CdZn$_{5}$O$_{6}$ (P3m1, No. 156), $\mathrm{Cu_{Zn}}$ center (site 1 of 5), substitution level 1/15 / GGA-PBE / net magnetic moment of the simulation cell (spin only): 1.04 μB / maximum atom-resolved spin moment: 0.567 μB
alpha-lithium metaborate, $\mathrm{Cl_{O}}$ center (4-fold site), substitution level 1/16 / SCAN (remark: doubtful: it includes the strain energy of another functional's geometry) / energy of substitution: 5.0 eV
CdI2-type magnesium diiodide (P-3m1, No. 164), two-dimensional structure, 3-layer-thick film / r2SCAN+D3(BJ) / valence band maximum below the vacuum level: 6.7 eV
Co$_{2}$GeSi (P2$_{1}$, No. 4), (100) surface, film thickness 17.9 Å / GGA-PBEsol / mean distance to the closest neighbouring atom: 2.316 angstrom / height difference between the highest and lowest nuclei in the film: 16.60 angstrom / smallest interatomic separation: 2.263 angstrom
8H-zinc(II) sulfide, $\mathrm{Cl_{S}}$ center (site 4 of 4), substitution level 1/24 / GGA-PBE / a-axis lattice constant: 3.870 angstrom / unit-cell edge length c: 25.34 angstrom / average nearest-neighbor distance at the 4-coordinate dopant site: 2.596 angstrom / ΔV/V (per-atom volumes): 1.732 %
MnFeSeTe (Pmm2, No. 25) / PBE+D3(BJ) / near-Fermi-level density of states (DOS, window half-width ≈ 0.2 eV): 0.506 states/eV per atom / mean carrier speed at the Fermi energy: 3.697 10⁵ m/s / spin polarization near the Fermi level: 24.00 % / maximum atom-resolved spin moment: 2.163 μB
Sr$_{2}$BN$_{2}$Br (R-3m, No. 166), $\mathrm{O_{Br}}$ center, substitution level 1/4 / DFT-LDA / net magnetic moment of the simulation cell (spin only): 1 μB / maximum atom-resolved spin moment: 0.318 μB
Pb$_{3}$S$_{2}$Se (P-3m1, No. 164) / PET-MAD-S 1.6 (machine-learned potential) / single-crystal elastic constant C44: 40.32 GPa / Poisson's ratio (Hill): 0.293 / polycrystalline longitudinal sound velocity: 3.380 km s⁻¹ / transverse sound velocity v$_{t}$ of the polycrystalline aggregate: 1.829 km s⁻¹ / Debye temperature from elastic constants: 200.9 K
Nb$_{5}$CN$_{4}$ (I4/m, No. 87), $\mathrm{v_{Nb}}^{×}$ center (next to 2 C and 4 N), 30-atom cell, chemical potentials of the pure elements / r2SCAN meta-GGA (remark: doubtful: it includes the strain energy of another functional's geometry) / E$_{form}$: 0.4 eV
zircon-type hafnium orthosilicate, $\mathrm{v_{Hf}}^{×}$ center, 36-atom cell, chemical potentials of the pure elements / GGA-PBE (remark: doubtful) / E$_{form}$: 17.6 eV
AlCu, thin film exposing the (11-20) face, ~8 Å thick, outermost Al replaced by Sn / vdW-DF-cx (remark: doubtful) / near-Fermi-level density of states (DOS, window half-width ≈ 0.2 eV): 0.340 states/eV per atom
Au$_{3}$Zn (R2) / GGA-PBE / near-Fermi-level density of states (DOS, window half-width ≈ 0.4 eV): 0.229 states/eV per atom
Y$_{2}$Sc$_{2}$AlInN$_{6}$ (C2, No. 5) / GGA-PBE / average bond length from In to its 6 closest atoms: 2.404 angstrom / average bond length from Al to its 6 closest atoms: 2.232 angstrom
TiFeO3 (R3c), Ni substituting for Fe, 1 in 8 / GGA-PBE (remark: doubtful: the moment doesn't fit the electron count, so bands are partly filled on this k-mesh) / net magnetic moment of the simulation cell (spin only): 2.272 μB / maximum atom-resolved spin moment: 3.307 μB
ferroelectric lithium metatantalate (R3c, No. 161) / SevenNet-l3i5+D3(BJ) (machine-learned potential) / average volume per atom: 11 A^3/atom [measured: volume = 10.57 Å³/atom (293 K, diffraction)]
TiGaCl6 (R3) / HSE06 hybrid DFT / maximum atom-resolved spin moment: 0.806 μB
rocksalt lanthanum monoselenide / r2SCAN meta-GGA / a-axis lattice constant: 6.103 angstrom [measured: a = 6.067 Å (NaCl type (B1), powder, synchrotron x-ray diffraction)]
InGaPSb (P3m1, No. 156) / HSE06+D3(BJ) / calculated smallest direct gap: 0.667 eV
zirconium mononitride (ZrN) (P6$_{3}$/mmc, No. 194) / r2SCAN meta-GGA / near-Fermi-level density of states (DOS, window half-width ≈ 0.4 eV): 0.249 states/eV per atom
zincblende gallium(III) arsenide, (110) surface, film thickness 16.3 Å / HSE06@PBE / calculated E$_{gap}$: 1.3 eV [measured: bulk GaAs (F-43m): band gap = 1.42 eV (298 K, direct)]
Hf2Ti2NbN5 (R3m) / DFT-LDA (remark: doubtful: it includes the strain energy of another functional's geometry) / formation energy per atom: -2.2 eV atom⁻¹
BiSb3S3Te3 (Cm), sheet, 2 layers / r2SCAN meta-GGA (remark: doubtful) / valence band maximum below the vacuum level: 5.3 eV
InGaSe$_{2}$ (R3m, No. 160), two-dimensional structure, 1L nanosheet / PBE+D3(BJ) / formation energy per atom: -0.4 eV atom⁻¹
Ga$_{6}$TeSe$_{3}$S$_{2}$ (Cm, No. 8), two-dimensional structure, 2-layer-thick film / PET-MAD-S 1.6+D3(BJ) (machine-learned potential) / cleaving energy: 0.3 J/m2
LaCd, thin film exposing the (110) face, ~11 Å thick, outermost Cd replaced by Hg / AM05 / workfunction: 2.0 eV
TiCo (Pm-3m, No. 221), (110) surface, film thickness 12.5 Å / DFT-LDA (remark: doubtful) / near-Fermi-level density of states (DOS, window half-width ≈ 0.2 eV): 1.004 states/eV per atom
In$_{2}$Ga$_{3}$Sb$_{5}$ (Imm2, No. 44), (100) surface, film thickness 6.7 Å / GGA-PBEsol / EA: 4.6 eV
tungsten sulfide selenide (WSeS) (C2/m, No. 12), two-dimensional structure, 1L nanosheet / r2SCAN+D3(BJ)-ATM / cleaving energy: 0.3 J/m2
Bi$_{4}$Sb$_{2}$STe$_{8}$ (C2/m, No. 12), two-dimensional structure, 1L nanosheet / rVV10 / cleaving energy: 0.4 J/m2
Ni2GeSi (Pmm2), neutral H interstitial, 32-atom cell, from the pure elements / PET-OMAD-S (machine-learned potential) / E$_{form}$: 0.1 eV
Cd$_{3}$Zn$_{2}$S$_{2}$Se$_{3}$ (Cm, No. 8) / GGA-PBE / average volume per atom: 26 A^3/atom
fcc copper, (111) surface, film thickness 10.3 Å / GGA-PBEsol / mean distance to the closest neighbouring atom: 2.513 angstrom / height difference between the highest and lowest nuclei in the film: 8.199 angstrom / smallest interatomic separation: 2.512 angstrom